First-principles data

vdW-DF3-opt2 gives L12 Cu₃Al (remark: doubtful: it includes the strain energy of another functional's geometry) an energy relative to the Fm-3m structure of -14.85 meV/atom.

PET-MAD-S 1.6+D3(BJ) (machine-learned potential) predicts that triclinic ordered AlTe₀.₅Se₀.₅At (P-1, no. 2) has a volume of 34.4 Å³ per atom.

SG4 gives tetragonal Ag₂HgPbTe₄ (I-42m, no. 121) a density of states within about 0.2 eV of the Fermi level of 0.275 states/eV per atom.

r²SCAN predicts that rhombohedral BaSnF₆ (R-3m, no. 166) has a theoretical smallest direct gap of 6.111 eV.

DFT-LDA predicts that rhombohedral Mg₃Ga₂O₆ (R3m, no. 160) (remark: doubtful: it includes the strain energy of another functional's geometry) has an energy of formation of -2.63 eV per atom.

OFR2 gives cubic MnFe₅ (F-43m, no. 216) (at 5 GPa) a theoretical band gap of 0.00 eV.

WC gives monoclinic AlVO₄ (C2/m, no. 12) a hole mass (harmonic mean over directions) of 3.018 m_e.

GGA-PBEsol predicts that tetragonal Ca₃Ag₂Ga (P4/mmm, no. 123) has a lowest optical phonon at the zone centre (negative if imaginary) of 66.37 cm⁻¹.

DFT-LDA predicts that tetragonal HfZrZnIn (I4/mmm, no. 139) (at 15 GPa) has a density of states within about 0.2 eV of the Fermi level of 0.662 states/eV per atom.

vdW-DF3-opt2 gives tetragonal HfZr₂SnO₈ (P-42m, no. 111) a theoretical smallest direct gap of 3.857 eV.

SevenNet-0 (machine-learned potential) gives zinc-blende BeO (+2% (110) biaxial strain) an energy relative to the unstrained cell of 8.108 meV/atom and a mean in-plane stress, positive in tension of 8.831 GPa.

Hartree-Fock predicts that tetragonal LiAgGa₂Te₄ (I-4, no. 82) has a volume of 33.4 Å³ per atom.

GGA-PBEsol predicts that CdIn2S4 (I-42m) (+1.5% shear strain between [001] and [100]) has an energy relative to the unstrained cell of 0.367 meV/atom and a shear stress of 0.314 GPa.

WC predicts that hexagonal diamond Si (P63/mmc) has a volume of 20.1 Å³ per atom. In experiments on Si (Fd-3m), the volume is 20.02 Å³/atom (300 K, diffraction).

PET-OMat-S (machine-learned potential) predicts that tetragonal V₂Os₃ (I4/mmm, no. 139) has a lowest optical phonon at the zone centre (negative if imaginary) of 59.98 cm⁻¹.

r²SCAN gives TiF4 (Fdd2) a theoretical band gap of 5.08 eV.